How well do first-principles methods describe C12H16Br2N2Na2O7S2 (C2)?

Volume
- experiment: 11.92 Å³/atom (293 K, diffraction)
- calculated, r²SCAN+rVV10: 10.96 Å³/atom